DFT-r2SCAN gives Cl6LiRb2Tb [I4/m] a formation energy of -2.42 eV per atom.
r²SCAN, with independent particles gives La7N2Sn3 [Cmmm] (gap: HSE06, wavelength: 193, period: 100, width: 30, height: 150) a film's refractive index n at 193 nm of 1.02 and a film's extinction coefficient k at 193 nm of 1.90.
DFT-r2SCAN gives the (001) surface of KNbO(P2O7) [P21/c] an ionization potential of 7.43 eV.
Boltzmann equation in the hybrid HSE06 predicts that ZnNi9O10 [P-1] (remark: without scattering by spins) has a ratio of the best direction's lattice thermal conductivity to the worst's at 300 K by the Boltzmann equation in HSE06 of 1.14, a lattice thermal conductivity in its worst direction at 300 K by the Boltzmann equation in HSE06 of 18.70 W/(m K) and a mean lattice thermal conductivity in HSE06 at 300 K of 20.1 W/(m K).
at 0 K, r²SCAN predicts that silver aluminum telluride [I-42d] has a largest clamped Pockels coefficient r of 4.61 pm/V, a clamped n³r over the permittivity along the field in the best direction of 10.09 pm/V and a largest clamped n³r of 95.9 pm/V.
DFT-r2SCAN predicts that CMo2Si2Y2 [C2/m] has a mean ε2 of the transitions between bands from 800 to 2500 nm of 28.6, a mean absorption of a small sphere in water from 700 to 1350 nm of 5.0 μm² per μm³ and a mean absorption of a small sphere in water from 400 to 700 nm of 13.6 μm² per μm³.
DFT-r2SCAN predicts that CdLa2N [Cmcm] has a volume of 24.1 Å³ per atom.
linear response in r²SCAN predicts that HoCu2In [Fm-3m] has an electron-phonon coupling λ of 0.33.
r²SCAN+rVV10 with the gap of HSE06, with independent particles predicts that AgPt2Se2S2 [P2/m] has a highest principal refractive index at 1550 nm of 4.55.
DFT-r2SCAN predicts that RuO2 [P42/mnm] has a volume of 10.5 Å³ per atom. Measurements on it find a volume of 10.45 Å³/atom (diffraction).
DFT-r2SCAN predicts that low-temperature covellite (copper(II) sulfide) has a volume of 16.8 Å³ per atom. In the lab, it shows a volume of 16.71 Å³/atom (8 K, diffraction).
DFT-HSE06 gives InSiTe3 [R-3] a calculated least direct gap of 1.36 eV.